DFT results

palladium monosilicide (P2₁3, No. 198), at the lattice parameters of CoSi / DFT (PBE) / incompressibility: 538 GPa
1T-platinum ditelluride / DFT (PBE) / density of electronic states g(E) within roughly 0.2 eV on either side of the Fermi level: 0.428 states/eV per atom
PbSi₅C₅Sn (P3m1, No. 156), at the lattice parameters of GeSi₅C₅Sn / DFT (PBEsol) / average nearest-neighbor distance: 1.922 angstrom / average nearest-neighbor distance at the 4-coordinate Pb site: 2.693 angstrom
V₂STe₂ (P6̄m2, No. 187), magnetic ordering: ferromagnetic / hybrid DFT (HSE06) / max. atomic spin moment ms: 1.340 μ_B
Ni₅CuSe₆ (nickel copper selenide) (R3̄, No. 148) / DFT (LDA) / density of electronic states g(E) within roughly 0.4 eV on either side of the Fermi level: 0.633 states/eV per atom
SbGaAl₆N₈ (Pm, No. 6) / DFT (PBEsol) / density of electronic states g(E) within roughly 0.4 eV on either side of the Fermi level: 0.071 states/eV per atom
diamond (carbon) / GFN1-xTB (tight binding) / shear modulus (VRH average): 508.3 GPa / Hill-averaged Young's modulus: 1156 GPa / relative energy E_rel (reference: R3̄m structure): -214.0 meV/atom / Poisson's ratio νH in the Hill approximation: 0.137 / Vickers hardness (empirical model): 76.75 GPa [experiment: shear modulus = 536 GPa (diamond, isotropic-solid value), Young's modulus = 1000 GPa (diamond, type IIa), Poisson's ratio = 0.07 (diamond, CVD), Vickers hardness = 10000 kgf/mm² (diamond)]
NbNiAl₂ intermetallic (I4̄m2, No. 119) / DFT (r2SCAN) / calculated electronic band gap: 0.00 eV
GaAl₂BAs₄ (Cm, No. 8) / DFT (PBEsol) / volume: 20.4 Å³ per atom
HfTi₃O₈ (hafnium titanium oxide) (C2/m, No. 12), +1% equibiaxial strain in (100) / DFT (PBE) / harmonic mean of the directional hole effective masses: 2.405 mₑ
Fe₂Al₅Si₅ (iron aluminum silicide) (Cmcm, No. 63) / DFT (PBE) / unit-cell edge length a: 5.323 angstrom / lattice constant b: 12.17 angstrom / cell parameter along the c axis: 10.93 angstrom
BiSH (P4/nmm, No. 129) / SevenNet-0 (machine-learned potential) (remark: doubtful: it relaxed to a cell whose proportions differ from the given one's by over 8%) / volume: 16.7 Å³ per atom
AlTaS₄ (aluminum tantalum sulfide) (I4₁md, No. 109) / SevenNet-0 (machine-learned potential) / minimum optical phonon frequency ω_min at the Γ point (imaginary modes negative): -89.56 cm-1
Sr₂TiMnO₆ (strontium titanium manganese oxide) (Fm3̄m, No. 225), +2.4% equibiaxial strain in (001) / DFT (LDA) / ρ: 5.491 g/cm^3 / average nearest-neighbor distance: 2.047 angstrom / minimum distance from Ti to its nearest neighbors: 1.898 angstrom / maximum first-shell bond length around titanium: 1.978 angstrom / lattice strain Δd/d0 of the (001) planes: -1.392 %
CdHgZnTe₃ (cadmium mercury zinc telluride) (P3m1, No. 156) / DFT (PBEsol) / formation energy: -0.29 eV per atom
tungsten difluoride dioxide (Pmc2₁, No. 26), +1% equibiaxial strain in (100) / HSE06@PBE / calculated electronic band gap: 3.89 eV
Mo3Ru3Al5 (Cm), -2.4% biaxial strain in the (001) plane / DFT (PBEsol) / maximum first-shell bond length around ruthenium: 2.814 angstrom / lattice strain Δd/d0 of the (001) planes: 2.564 %
L10 NiCu, -0.8% equibiaxial strain in (001) / EAM (force field) / energy relative to the unstrained structure: 0.875 meV/atom / mean in-plane stress σ∥ (positive = tensile): -1.552 GPa
PbTiO3 (Amm2) / DFT (PBEsol) / ρ: 8.151 g/cm^3 / average nearest-neighbor distance: 1.988 angstrom / unit-cell edge length a: 3.892 angstrom / lattice constant b: 5.586 angstrom / cell parameter along the c axis: 5.680 angstrom / average nearest-neighbor distance at the 6-coordinate Ti site: 1.988 angstrom [experiment: PbTiO3 (P4mm): density = 7.78 g/cm³ (ceramic)]
ZrNb2N3 (P-3m1) / DFT (PBEsol) / unit-cell edge length a: 3.125 angstrom / cell parameter along the c axis: 7.683 angstrom / ρ: 8.153 g/cm^3 / average nearest-neighbor distance: 2.204 angstrom
HfSnSSe3 (P3m1) / B3LYP / calculated direct band gap: 2.397 eV
Rb2O6BrCl (Cm), on the lattice of Cs2O6BrCl / DFT (PBEsol) (remark: doubtful) / harmonic mean of the directional hole effective masses: 6.022 mₑ
rock-salt yttrium monoselenide, -3% equibiaxial strain in (001) / DFT (PBEsol) / density of electronic states g(E) within roughly 0.2 eV on either side of the Fermi level: 0.452 states/eV per atom / average Fermi velocity: 8.878 10⁵ m/s / energy relative to the unstrained structure: 35.16 meV/atom / mean in-plane stress σ∥ (positive = tensile): -8.707 GPa
rock-salt yttrium antimonide (Fm3̄m, No. 225), at a pressure of 3 GPa / DFT (PBEsol) / unit-cell edge length a: 6.032 angstrom / ρ: 6.375 g/cm^3 / average nearest-neighbor distance: 3.016 angstrom / minimum distance from Y to its nearest neighbors: 3.016 angstrom / maximum first-shell bond length around yttrium: 3.016 angstrom / volumetric strain: -4.157 % [experiment: YSb (Fm-3m) at ambient pressure: a = 6.165 Å (diffraction), density = 5.97 g/cm³ (298 K)]